cubic TaCo2Al (space group Fm-3m) was studied in PBEsol+SOC, where its near-Fermi-level density of states (DOS, window half-width ≈ 0.2 eV) equals 0.464 states/eV per atom, its largest single-site spin moment (m_max) equals 0.971 μB and its max. abs. orbital moment on a single atom equals 0.055 μB. Experimentally, it has an ordered moment of 0.75 μB (for Co).
SrCaCdI6 (space group P312) was studied in PET-OMat-S+D3(BJ) (machine-learned potential), where its volume per atom equals 40.1 Å^3/atom.